When double perovskite Ba2FeMoO6 (Fm-3m) is calculated with r²SCAN+U, the net magnetic moment is 0.0 μB per atom. In the lab, Ba2FeMoO6 (Fm-3m) shows a net moment of 0.39 μB/atom (give or take 0.1, with Fe on 1.5% of the Mo sites, at 5 K, by SQUID magnetometry, on a polycrystal). We ran r²SCAN+rVV10 on NiAs-type NiSe and found that its calculated band gap is 0.2 eV.